- Cu, thin film exposing the (110) face, ~10 Å thick, outermost Cu replaced by Rh: GGA-PBE work function Φ 4.81 eV
- Pb2Rh [#140], (101) surface, slab thickness = 8.9 Å: r²SCAN work function Φ 4.03 eV
- cubic AlSb, (110) surface, slab thickness = 10.9 Å: HSE06+D3(BJ) conduction band minimum below the vacuum level 4.18 eV; vs lab value: electron affinity = 3.6 eV ((110) face, photoelectric threshold minus the band gap)
- RbO3Cl [#160], (11-20) surface, slab thickness = 6.1 Å: GGA-PBE VBM depth below vacuum 6.49 eV
- AlGaIn2P4 [#156], (11-20) surface, slab thickness = 4.0 Å: PET-OMat-S (machine-learned potential) surface energy σ 0.48 J/m^2
- AlInCu2O4 [#12]: GGA-PBEsol average volume per atom 11.7 Å^3/atom
- InGa2SbBi2 [P3m1], neutral Bi-on-In antisite, 24-atom cell: r²SCAN DOS near E_F (about ±0.4 eV) 0.140 states/eV per atom
- NbTi3N4 [#123], (110) surface, slab thickness = 8.6 Å: MACE-MPA-0 (machine-learned potential) surface energy σ 1.11 J/m^2
- NiPtGe2 [#11], (010) surface, slab thickness = 5.4 Å: PBE+rVV10L DOS near E_F (about ±0.2 eV) 0.519 states/eV per atom
- MoW [#65], (010) surface, slab thickness = 6.7 Å: GGA-PBE work function Φ 4.76 eV
- Al4Ga4P3N5 [#121]: PET-OMat-S (machine-learned potential) bulk elastic modulus 124 GPa
- Ge5Si3 [R3m], Mn substituting for Si (site 1 of 3), 1 in 12: PET-OMat-S (machine-learned potential) energy of substitution 1.69 eV
- AlMo2Li3O6 [#12], (100) surface, slab thickness = 9.0 Å: DFT-LDA work function Φ 4.36 eV
- 3R-TaS2, two-dimensional crystal, layer number N = 1: DFT-LDA (remark: doubtful: it includes the strain energy of another functional's geometry) heat of formation -1.16 eV/atom
- WSSe, P_Se in a sheet, substituted fraction x = 1/12: DFT-LDA calculated largest E_g near the Fermi energy 1.753 eV, calculated HOMO-LUMO gap 0.000 eV
- HfZr4N5 [R-3m], O substituting for N (site 3 of 3), 6.67% O: GGA-PBE DOS near E_F (about ±0.4 eV) 0.341 states/eV per atom
- nitratine (NaNO3), Ge_N, substituted fraction x = 1/6: GGA-PBE net μ_spin per cell 0.997 μB, largest on-site spin moment 0.225 μB
- Bi4KO6I [#191]: GGA-PBEsol electron effective mass 0.33 m0
- fcc Ir [Fm-3m], neutral Ir vacancy, 36-atom cell: GGA-PBEsol DOS near E_F (about ±0.4 eV) 0.974 states/eV per atom
- ZrWSe4, two-dimensional crystal: GFN1-xTB (tight binding) average two-dimensional elastic modulus E_2D 56.16 N/m
- alpha-Ta2C [#164]: SCAN DOS near E_F (about ±0.4 eV) 0.232 states/eV per atom
- Pt2GeSi [#14], (001) surface, slab thickness = 11.0 Å: GGA-PBEsol surface energy σ 1.50 J/m^2
- MgO [Fm-3m]: rVV10 average volume per atom 9.6 Å^3/atom; vs lab value: volume = 9.33 Å³/atom (diffraction)
- orthorhombic tridymite (SiO2) [#20]: GGA-PBEsol calculated energy gap 5.59 eV; vs lab value: SiO2 (amorphous, fused silica): band gap = 8.9 eV
- Ni2SiGe [#26], (010) surface, slab thickness = 11.3 Å: GGA-PBEsol work function Φ 4.45 eV
- Ga2TeSe [#164], two-dimensional crystal, layer number N = 1: vdW-DF-cx (remark: doubtful) VBM depth below vacuum 5.49 eV
- zinc-blende SnC [#216], (110) surface, d_slab = 9.0 Å, hydrogen termination: HSE06@PBE conduction band minimum below the vacuum level 2.49 eV
- TiMoC [P3m1], (11-20) surface, 7.5 Å film: optB86b-vdW (remark: doubtful: it includes the strain energy of another functional's geometry) surface energy σ 3.34 J/m^2
- Si3C, thin film exposing the (11-20) face, thickness ≈ 8 Å: GGA-PBEsol DOS near E_F (about ±0.2 eV) 0.292 states/eV per atom
- BAlP2 [#160], B_Al^{0}, supercell of 28 atoms: GGA-PBEsol average outward movement of the atoms coordinating the defect site -0.260 Å, maximum atomic displacement in the host lattice 0.289 Å
- Al2CrMnO4Cl4 [#42], two-dimensional crystal, number of layers: 2: rVV10 (remark: doubtful) VBM depth below vacuum 6.20 eV
- MoW2S4Se2 [#8]: PET-OMat-S+D3(BJ) (machine-learned potential) (remark: without LO-TO splitting) highest phonon wavenumber at q = 0 (without LO–TO splitting) 425 cm-1